DFT results

AtBr3 [Cmc21], keeping the AtCl3 lattice
functional: PET-MAD-S 1.6+D3(BJ) (machine-learned potential)
lowest zone-centre optic mode frequency (negative when imaginary): 12.52 cm^-1

francium rhodium fluoride (FrRhF6) [R-3]
functional: DFT-PBEsol
transverse acoustic velocity v_T in polycrystalline form: 0.965 km/s
Θ_D (elastic): 121.1 K

Mg2AuCu3 intermetallic [R-3m]
functional: DFT-PBEsol
mean atomic volume: 15.0 Å³ per atom

D03 Fe3Ga, strained +6.75% in shear between [001] and [110]
functional: DFT (LDA)
total magnetic moment per atom: 1.48 μ_B/atom

sodium copper selenide (NaCuSe) [P-6m2]
functional: DFT-HSE06
theoretical minimum vertical band gap: 1.064 eV

titanium boride (Ti3B2) [P4/mbm], keeping the V3B2 lattice
functional: DFT (LDA)
DOS near E_F (about ±0.2 eV): 0.907 states/eV per atom

SrZn2Pd3 intermetallic [P6/mmm]
functional: vdW-DF2
ΔH_f: -0.71 eV atom⁻¹

rubidium cobalt fluoride (RbCoF6) [R-3m], keeping the RbIrF6 lattice
functional: PET-OMat-S (machine-learned potential)
remark: without LO-TO splitting
top zone-centre optical mode: 620 cm^-1

Ti4InGa intermetallic [C2/m]
functional: DFT-r2SCAN
remark: doubtful: it relaxed to a cell whose proportions differ from the given one's by over 8%
mean atomic volume: 17.3 Å³ per atom

yttrium silver germanide (YAg3Ge) [P4mm]
functional: DFT-HSE06
lowest zone-centre optic mode frequency (negative when imaginary): 87.71 cm^-1

tiemannite (HgSe), under biaxial strain of -1% in the (110) plane
functional: DFT-r2SCAN
ρ_calc: 7.929 g/cm³
average nearest-neighbour interatomic distance: 2.670 Å
minimum first-shell distance around Se: 2.670 Å
largest Se–ligand distance in the first coordination shell: 2.670 Å
(110) out-of-plane strain: 1.069 %
lab value: unstrained HgSe (tiemannite, F-43m): density 8.3 g/cm³

Li2HgSiS3Se [Cm]
functional: DFT-r2SCAN
remark: doubtful
hole conductivity effective mass (directional harmonic mean): 1.410 m0

VAl2W3 [P4/mmm]
functional: rev-vdW-DF2
DOS near E_F (about ±0.2 eV): 0.724 states/eV per atom

MnIrRhSn intermetallic [Pmmm]
functional: DFT-PBEsol
remark: not the ground state
ρ_calc: 12.92 g/cm³
average nearest-neighbour interatomic distance: 2.702 Å
unit-cell edge length a: 3.530 Å
b-axis lattice constant: 4.092 Å
unit cell dimension c: 4.171 Å
avg. NN distance at the Rh site (12 neighbors): 2.785 Å

Al3AsIn4P6 [Cm], keeping the In4Al3P6Sb lattice
functional: DFT-PBEsol
remark: doubtful
static ε_r: 13.1

cadmium mercury zinc sulfide (CdHgZn2S4) [P-42m]
functional: PET-OMAD-S (machine-learned potential)
bulk elastic modulus: 67 GPa

beryllium cadmium lead selenide (Be2CdPbSe4) [I-4]
functional: DFT (LDA)
hole conductivity effective mass (directional harmonic mean): 0.490 m0

AuGeP [P3m1]
functional: DFT-PBEsol
ΔH_f: 0.04 eV atom⁻¹

HILu [R-3m]
functional: DFT-r2SCAN
remark: doubtful: it includes the strain energy of another functional's geometry
ΔH_f: -1.15 eV atom⁻¹

iridium gallium germanide (IrGaGe) [F-43m]
functional: DFT (LDA)
mean atomic volume: 16.7 Å³ per atom

Nb5Ir intermetallic [Cmmm]
functional: r2SCAN-L
ΔH_f: -0.26 eV atom⁻¹

SnPb4Si3 [Amm2]
functional: MACE-MPA-0 (machine-learned potential)
modulus of rigidity (Hill average): 7.74 GPa
Hill-averaged Young's modulus: 21.67 GPa
highest Gamma-point phonon wavenumber of the calculated cell: 353.7 cm^-1
Voigt-Reuss-Hill Poisson ratio ν_VRH: 0.400
longitudinal sound velocity v_l (polycrystalline): 2.639 km/s
transverse acoustic velocity v_T in polycrystalline form: 1.077 km/s

titanium tin oxide (Ti6Sn2O) [Fm-3m]
functional: PET-OMat-S (machine-learned potential)
mean atomic volume: 16.2 Å³ per atom

SrBi2O6 [P-31m], +1.5% biaxial strain in the (10-10) plane
functional: r2SCAN+SOC
E_strain: 2.702 meV/atom
mean in-plane stress (negative in compression): 1.775 GPa

Ge3Mn2Pd2SiSr2 [C2]
functional: DFT-PBEsol
ρ_calc: 6.610 g/cm³
average nearest-neighbour interatomic distance: 2.606 Å
unit-cell edge length a: 5.993 Å
b-axis lattice constant: 10.42 Å
unit cell dimension c: 5.985 Å
lattice parameter β (conventional cell): 90.18 degrees

scandium cobalt boride (ScCo3B) [Pm-3m]
functional: DFT-PBEsol
mean atomic volume: 11.1 Å³ per atom

Cu3Au-type Pd3Sn, under biaxial strain of +0.75% in the (111) plane
functional: PBEsol+DMFT
max. long-lived d moment (PM state): 0.000 μB
maximum instantaneous local moment of a d shell: 0.674 μB
quasiparticle mass enhancement factor m*/m_b: 1.028

cesium gold selenide (CsAuSe) [Cmcm]
functional: DFT-HSE06
mean atomic volume: 38.4 Å³ per atom
lab value: volume 35.34 Å³/atom (diffraction)

CsLiTeCl6 [P312], at 6 GPa
functional: DFT-r2SCAN
remark: doubtful: two programs disagree under PBEsol
Δn (n_e − n_o): -0.031

BaSrGa2Al2 [P4mm]
functional: HISS
theoretical E_g: 0.00 eV

Ca2GaGe2Rh6Sn [P-6m2]
functional: SevenNet-0 (machine-learned potential)
ΔH_f: -0.68 eV atom⁻¹

NiPt5Cu4Ga2 intermetallic [C2/m]
functional: DFT-r2SCAN
ρ_calc: 14.74 g/cm³
average nearest-neighbour interatomic distance: 2.597 Å
unit-cell edge length a: 7.881 Å
b-axis lattice constant: 7.002 Å
unit cell dimension c: 6.151 Å
lattice parameter β (conventional cell): 108.6 degrees